- PbZnO2 (P4mm): LDA enthalpy of formation -1.19 eV/atom
- GeZr3O8 (Pmmm): PBEsol (remark: without LO-TO splitting) highest-frequency Γ mode without LO–TO splitting 682 cm^-1
- InGa3As4 (P-4m2): GFN1-xTB (tight binding) mean atomic volume 24.4 Å³/atom
- CsCl (Pm-3m): GW (G₀W₀@LDA) calculated minimum direct band gap 7.787 eV [experiment: band gap 8.3 eV (CsCl type, mostly low-temperature values)]
- WC-type tantalum nitride: PBE enthalpy of formation -1.13 eV/atom [experiment: TaN (phase not stated): formation enthalpy -1.308 eV/atom (298 K)]
- ZrTa6C7 (R-3m), -0.75% equibiaxial strain in (0001): PET-OMat-S (machine-learned potential) mean atomic volume 11.3 Å³/atom
- MoAg (R-3m): PBE (remark: doubtful) average v_F 5.693 10⁵ m/s
- HZO (HfZrO4) (I4_1/a): PBE calculated E_g 4.32 eV
- Zr3SiO8 (Pmmm): PBEsol mean atomic volume 10.2 Å³/atom
- MnCo2Pd5 (Pm): MACE-MPA-0 (machine-learned potential) enthalpy of formation -0.04 eV/atom
- hcp platinum (P6_3/mmc), +4.5% biaxial strain in (0001), no Poisson relaxation: PBEsol near-Fermi-level density of states (DOS, window half-width ≈ 0.2 eV) 2.381 states/eV per atom, average v_F 2.934 10⁵ m/s, elastic strain energy 109.0 meV/atom, half-trace of the in-plane stress tensor (compression negative) 21.83 GPa
- NbAgSi2 (P4/nmm), in the unit cell of ZrAgSi2: PBEsol near-Fermi-level density of states (DOS, window half-width ≈ 0.2 eV) 0.275 states/eV per atom
- Hf2Zr3O10 (I4/mmm), -1% equibiaxial strain in (001): PET-OMAD-S (machine-learned potential) elastic strain energy 4.270 meV/atom, half-trace of the in-plane stress tensor (compression negative) -6.486 GPa
- CoPdNi (P3m1): SevenNet-0 (machine-learned potential) mean atomic volume 12.6 Å³/atom
- W2Ru3 (I4/mmm): r²SCAN near-Fermi-level density of states (DOS, window half-width ≈ 0.2 eV) 0.830 states/eV per atom
- germanium tetrabromide (GeBr4) (P-43m): LAK (remark: doubtful) conduction-band effective mass 0.50 m₀
- Cu2GaAlSe4 (I-4): MACE-MPA-0 (machine-learned potential) mean atomic volume 22.5 Å³/atom
- Ca2TiTeO6 (C2/m): PBE enthalpy of formation -2.42 eV/atom
- CuPt-ordered InGaSb2 (R3m): PBEsol mass per unit volume 5.659 g/cm^3, ⟨d_NN⟩ 2.691 Å
- Cs6OCl4 (R-3c): PBEsol mean atomic volume 37.3 Å³/atom [experiment: volume 38.18 Å³/atom (diffraction)]
- PtCo3SnS2 (R-3m): PBEsol mean atomic volume 14.5 Å³/atom
- BaPt5 (P6/mmm), -0.5% equibiaxial strain in (11-20): PBEsol lattice parameter along the a axis 5.519 Å, length of lattice vector c 4.275 Å, mass per unit volume 16.30 g/cm^3, ⟨d_NN⟩ 2.752 Å, shortest Ba–X distance (X in the first shell) 3.179 Å, distance from barium to the furthest atom in its first coordination sphere 3.508 Å [experiment: unstrained BaPt5 (CaCu5 type, P6/mmm): a = 5.505, c = 4.337 Å (X-ray powder diffraction), density 16.21 g/cm³ (X-ray density, X-ray powder diffraction)]
- In2Ga2AlP5 (R3m), -3.6% equibiaxial strain in (0001): r²SCAN calculated minimum direct band gap 1.288 eV
- Hf2Ti2C3N (R3m): PET-MAD-S 1.6 (machine-learned potential) mean atomic volume 11.2 Å³/atom